crystal; space group; system; functional; remark; result; expt.
ZrSc2CuO; P4/mmm; -; MACE-MPA-0 (machine-learned potential); -; lowest zone-centre optic mode frequency (negative when imaginary) 67.85 1/cm; -
InNi2PdSb; P3m1; at 2.5 GPa; r2SCAN+rVV10; -; density of states N(E) averaged over approximately EF ± 0.2 eV 0.495 states/eV per atom; -
ordered Mo0.25W0.75; Immm; -; PBEsol+DMFT; -; "largest long-lived d-shell local moment in the paramagnetic state 0.000 μB; largest instantaneous d-shell moment m_inst 1.714 μB; mass enhancement m*/m 1.027"; -
Hf2GeN4; I-42d; -2.4% uniaxial strain along [001]; PET-OMAD-S+D3(BJ) (machine-learned potential); -; "energy relative to the unstrained structure 6.286 meV/atom; stress along the uniaxial loading direction (positive for tension) -6.996 GPa"; -
ordered Mg0.5Zn0.5Se0.75Te0.25; Cm; -; DFT (r2SCAN); -; lowest zone-centre optic mode frequency (negative when imaginary) 52.17 1/cm; -
ordered NaKS0.5Se0.5; P4mm; -; DFT-PBEsol; -; average electron effective mass 0.27 m_0; -
ordered Hg0.5Mg0.5Se; Pmc2_1; +3.6% biaxial strain in the (001) plane; hybrid DFT (HSE06); -; "longest center-to-vertex distance in the Hg coordination polyhedron 2.717 angstrom; strain perpendicular to the (001) plane -2.930 %"; -
Nb4Mo; I4/m; +0.5% biaxial strain in the (001) plane; PET-OMAD-S (machine-learned potential); without LO-TO splitting; ω_max(Γ) 210 1/cm; -
ZrTe3; P2_1/m; -; r2SCAN+D3(BJ); -; volume per atom 29.3 Å3/atom; volume = 28.95 Å³/atom (293 K, diffraction)
SrPtAs; P63/mmc; -; DFT (r2SCAN); doubtful; "ρph(300 K) in the ab plane 36.16 uOhm cm; phonon resistivity ρph parallel to c at T = 300 K 538.5 uOhm cm; λe-ph 0.882; electronic mean free path ℓ at 300 K 2.953 nm"; -
Zr4CO3; P2/m; -; WC; -; E_f -2.30 eV per atom; -
GaAuZr; F-43m; -; DFT-PBEsol; -; "direction-averaged hole mass mh (harmonic mean) 0.269 m_0; arithmetic mean of the Voigt and Reuss shear moduli 52.78 GPa; polycrystalline Young's modulus (Hill) 139.6 GPa; elastic constant C11 181.1 GPa; elastic constant C12 106.1 GPa"; -
GaAu2Y2; Cmmm; -; HSEsol; without LO-TO splitting; ω_max(Γ) 179 1/cm; -
rhombohedral perovskite NbKO3; -; -0.75% uniaxial strain along [1-100]; HSEsol; -; calculated bandgap energy 3.38 eV; -
WC-type ZrS; -; -2% biaxial strain in the (10-10) plane; DFT (LDA); without LO-TO splitting; ω_max(Γ) 358 1/cm; -
antiperovskite InLa3O; Pm-3m; +2.25% uniaxial strain along [110]; r2SCAN+D4; -; "density of states N(E) averaged over approximately EF ± 0.2 eV 0.592 states/eV per atom; energy relative to the unstrained structure 4.020 meV/atom; stress along the uniaxial loading direction (positive for tension) 2.123 GPa"; -
CdO; Fm-3m; -2.25% biaxial strain in the (110) plane; MS2; -; "density of states N(E) averaged over approximately EF ± 0.2 eV 0.151 states/eV per atom; average band velocity magnitude at EF 2.274 10⁵ m/s; energy relative to the unstrained structure 8.316 meV/atom; mean in-plane stress σ∥ (positive = tensile) -4.652 GPa"; -
AlB2N3; I-4m2; +1% biaxial strain in the (001) plane; DFT (LDA); -; volume per atom 7.2 Å3/atom; -
CuW; P6_3/mmc; -; HISS; -; volume per atom 14.8 Å3/atom; -
Pb3C2Ge; Cm; -; rev-vdW-DF2; -; density of states N(E) averaged over approximately EF ± 0.4 eV 0.184 states/eV per atom; -
Sb3S2; R-3m; -; DFT (r2SCAN); -; density of states N(E) averaged over approximately EF ± 0.2 eV 0.547 states/eV per atom; -
LaCu2Ag3; P6/mmm; on the lattice of LaPt2Ag3; HSE03+SOC; -; density of states N(E) averaged over approximately EF ± 0.2 eV 0.474 states/eV per atom; -
Sb2S5; Fdd2; -; DFT-PBEsol; -; "lowest zone-centre optic mode frequency (negative when imaginary) 11.17 1/cm; one-third of the trace of the high-frequency dielectric tensor 4.951; zero-frequency electronic refractive index (directional average) 2.225"; -
Mg2Pd3Ga; P-3m1; -; hybrid DFT (HSE06); -; density of states N(E) averaged over approximately EF ± 0.2 eV 0.314 states/eV per atom; -
Y2B2O4SeS; Cm; -; DFT-PBEsol; -; average electron effective mass 1.33 m_0; -
Al3AgP2Te2; P-4m2; on the lattice of AgAl3As2Te2; DSH; -; calculated minimum direct band gap 1.892 eV; -
tetragonal NbLaO4; -; -1.5% uniaxial strain along [001]; DFT (r2SCAN); -; static εr 17.0; unstrained NbLaO4 (phase not stated): static permittivity = 19.3 (ceramic, sintered at 1250 C)
CdKF2Br; P4/mmm; -; PET-MAD-S 1.6 (machine-learned potential); -; lowest zone-centre optic mode frequency (negative when imaginary) -109.2 1/cm; -
La3Bi6SbAs2; C2/m; +1% biaxial strain in the (010) plane, other dimensions held; hybrid DFT (HSE06); -; calculated bandgap energy 0.00 eV; -
Ga3Ag2Ca; P6/mmm; -; DFT-PBEsol; without LO-TO splitting; ω_max(Γ) 232 1/cm; -
ordered Hg0.5Zn0.5S; Pna2_1; +2% biaxial strain in the (001) plane; r2SCAN+rVV10; -; calculated minimum direct band gap 1.066 eV; -
Ga3AlN4; Amm2; +3% uniaxial strain along [001], other dimensions held; PBEsol+D3(BJ); -; calculated minimum direct band gap 2.018 eV; Ga3AlN4 (alloy, P63mc): band gap = 3.95 eV (film, 106 nm, 300 K, spectroscopic ellipsometry)